Au2MgF8 (space group C2/m, no. 12), -4.5% (001) biaxial strain; r²SCAN+D3(BJ); volume 12.8 Å³/atom; vs experiment: unstrained Au2MgF8 (P21/c): volume = 14.02 Å³/atom (diffraction)
RaInO6I (space group P312); DFT (r2SCAN); volume 16.8 Å³/atom
Ir3CoGe4 (space group Pm, no. 6); hybrid DFT (HSE06) (remark: doubtful: it relaxed to a cell whose proportions differ from the given one's by over 8%); volume 14.6 Å³/atom
CuTi3 (space group Pm-3n, no. 223); EAM (force field); volume 16.5 Å³/atom; vs experiment: CuTi3 (P4/mmm): volume = 15.53 Å³/atom (diffraction)
Ir2Ti2Ca (space group I4/mmm, no. 139); DFT-PBEsol; volume 19.0 Å³/atom
Ag2CdSiS4 (space group Pmn21), +1.2% biaxial strain in the (010) plane; r²SCAN+D3(BJ)+SOC; volume 22.0 Å³/atom
BiCu2LaO2Se2 (space group P4mm, no. 99); DFT-PBEsol; volume 17.1 Å³/atom
Sr4Sc4In3Ga (space group I4mm), +2% uniaxial strain along [110]; hybrid DFT (HSE06); volume 32.1 Å³/atom
Ga3PdSr2 (space group P-6m2, no. 187); PET-OMat-S (machine-learned potential); volume 25.8 Å³/atom
SnZrO4 (space group C2/c, no. 15); SevenNet-l3i5 (machine-learned potential); volume 11.9 Å³/atom
ScBi2O4F (space group C2/m, no. 12); r²SCAN+D3(BJ)-ATM; volume 13.5 Å³/atom
Co2VSi3 (space group P-4m2); DFT (r2SCAN); volume 12.9 Å³/atom
InB3P2As2 (space group P3m1, no. 156); DFT (LDA); volume 15.1 Å³/atom
AlGa2InSb4 (space group I-4, no. 82); MS-B86bl; volume 30.9 Å³/atom
YAu5 (space group P4/mmm); MS2; volume 18.8 Å³/atom
In4SnO8 (space group C2/m); MACE-MPA-0 (machine-learned potential); volume 15.0 Å³/atom
MoTi2SiC4 (space group P3m1); hybrid DFT (HSE06); volume 12.2 Å³/atom
SiGe8C (space group R3m, no. 160); DFT-PBEsol; volume 20.3 Å³/atom
TiPdGe (space group P-62m), +1% uniaxial strain along [11-20]; MS2; volume 15.4 Å³/atom; vs experiment: unstrained TiPdGe (P-62m): volume = 15.52 Å³/atom (293 K, diffraction)
In2AlP2As (space group I-4m2), +1.6% biaxial strain in the (001) plane; DFT-PBEsol; volume 24.8 Å³/atom
InAl2P3 (space group I-4m2), at 6 GPa; GFN1-xTB (tight binding); volume 21.5 Å³/atom
AlIn3N3P (space group P3m1, no. 156); HISS; volume 16.1 Å³/atom
AlGa3Sb2As2 (space group Fmm2, no. 42); DFT-PBEsol; volume 25.6 Å³/atom
Sr6SnSiNF (space group F-43m); r²SCAN0; volume 27.3 Å³/atom